Calculated properties

When B3N2As (P3m1, #156) (2 GPa) is calculated with WC, the calculated E_gap is 0.00 eV.
When cubic double perovskite Ba2ScTaO6 is calculated with evGW0@r²SCAN, the calculated E_gap is 5.18 eV. As measured, Ba2ScTaO6 (Fm-3m) has a band gap of 4.66 eV (powder, diffuse reflectance).
When Rb2LiIrI6 (P-3m1, #164) is calculated with HSE06, the calculated E_gap is 2.65 eV.
When Hf2Zr3Rh (R-3m) (on the lattice of Hf2Ti3Rh) is calculated with r2SCAN, the calculated E_gap is 0.00 eV.
We ran MS-B86bl on Cr2Mn3Al (P4/mmm, #123) ((001) plane strained biaxially by +3%) and found that its calculated E_gap is 0.00 eV.
When C54 titanium disilicide (Fddd, #70) (-2.4% [100] uniaxial strain) is calculated with LDA, the calculated E_gap is 0.00 eV. In experiments on unstrained TiSi2 (Fddd), the band gap is 0 eV (a metal, no gap).
We ran PBEsol on InGaAl2Sb4 (Amm2, #38) (remark: doubtful: the gap is so narrow that the bands may be crossed or inverted) and found that its calculated E_gap is 0.13 eV.
We ran PBEsol on MgMnC2O6 (R-3) and found that its calculated E_gap is 2.20 eV.
We ran HSEsol on NaSrZnBi (F-43m, #216) and found that its calculated E_gap is 0.39 eV.
We ran HSE06 on Pb4Cd2Se5Te (P-3m1, #164) (under biaxial strain of +1.5% in the (0001) plane, other dimensions fixed) and found that its calculated E_gap is 0.86 eV.
We ran HSE06 on Ba5SrSe2Te4 (C2/m, #12) and found that its calculated E_gap is 2.43 eV.
When NaAlSe2 (C2/c, #15) ((001) plane strained biaxially by -1.6%) is calculated with HSE06, the calculated E_gap is 3.58 eV.
We ran HSE06 on Zr2CAs (P63/mmc, #194) (lattice parameters set to Ti2CAs values) and found that its calculated E_gap is 0.00 eV.
We ran DD-r²SCANH on Ca2MgB2O6 (C2/m) and found that its calculated E_gap is 8.23 eV.
When MgYZn2Ga (I-4m2) (on the lattice of MgYZn2Pb) is calculated with r²SCAN-L, the calculated E_gap is 0.00 eV.
We ran TM on CsCl-type RuSi (Pm-3m) (+3.38% shear strain between [110] and [001]) and found that its calculated E_gap is 0.00 eV. Measurements on unstrained RuSi (P213) find a band gap of 0.26 eV (electrical transport).